Simulation summary

Si₂As₂H₇ (space group P1̄, #2) was studied in DD-RSH-CAM with spin-orbit coupling, where its calculated energy gap equals 4.21 eV.
Within hybrid DFT (HSE06), Ba₃SnTe₄ (space group Cmm2, #35) is found to have a calculated energy gap of 2.29 eV.
Within hybrid DFT (HSE06), MgGa2SiN4 (space group I-42m) is found to have a calculated energy gap of 4.18 eV.
As measured, Zn4B6O13 (I-43m) has a band gap of 5.82 eV (powder, absorption spectroscopy). Within hybrid DFT (HSE06), Zn₄B₆O₁₃ (space group I4̄3m, #217) is found to have a calculated energy gap of 5.52 eV.
KTh₂O₂Te₂Cl (space group P4/nmm, #129) was studied in r2SCAN+rVV10, where its calculated energy gap equals 0.90 eV.
La₄W₅ReO₂₄ (space group P1, #1) was studied in hybrid DFT (HSE06), where its calculated energy gap equals 2.14 eV.
Within hybrid DFT (HSE06), Cs₂AgVSe₄ (space group Fddd, #70) is found to have a calculated energy gap of 2.01 eV.
Within DFT (r2SCAN), InAl₃P₄ (space group P6₃mc, #186) is found to have a calculated energy gap of 1.92 eV.